First-principles data

Crystal	Space group	Case	Theory	Result	observed
Ti2Ni3Zn	P-3m1	(11-20) surface, no spin	DFT (PBEsol)	specific surface energy 1.95 J/m^2	-
PdSeS	P212121	-	r2SCAN meta-GGA	calculated smallest direct gap 1.11 eV	PdSeS (alloy, Pbca): band gap 0.65 eV
magnesium gallium hafnium nitride (MgGa<sub>2</sub>HfN<sub>4</sub>)	#121	-	r2SCAN meta-GGA	mean atomic volume 12.6 A^3/atom	-
AsF<sub>6</sub>Na	#225	-	HSE06 hybrid DFT	calculated electronic band gap 8.11 eV	-